Computed values

formula  space group  method  B_0 [GPa]  experiment
K₂AlH₄F  P4/mmm, #123  r2SCAN  24  -
CeHf₃O₈  P-1, #2  r2SCAN  130  -
ZnRh₂O₄ spinel  -  r2SCAN+rVV10  207  -
Hg2Zn2TeSe3  C2  r2SCAN+rVV10  56  -
Mn₅GeSi₂  Amm2, #38  r2SCAN  141  -
Ta₆Mo₅Mn  Immm, #71  r2SCAN  196  -
fluorite-type PtIn₂  -  r2SCAN  108  -
alpha-ScO(OH)  Pnma  r2SCAN+rVV10  113  bulk modulus 101 GPa (powder, in situ X-ray diffraction to 4.12 GPa)
FeInSn  Fddd, #70  r2SCAN  75  -
Ag₂Au₃  P4/m, #83  PBEsol  152  -
CaNbO3  Pnma  r2SCAN  179  -
Mn₆FeZnN₂  P4/mmm, #123  r2SCAN  125  -